RPA@PBEsol run on IrCo₆Pt in #187 (remark: doubtful: it includes the strain energy of another functional's geometry) finished: ΔE_f = -0.05 eV/atom
DD-r2SCANH run on hexagonal triberyllium dinitride, +3% biaxial strain parallel to (0001) finished: calculated lowest direct bandgap = 6.762 eV [experiment: Be3N2 (Ia-3): band gap = 3.8 eV (film, ellipsometry)]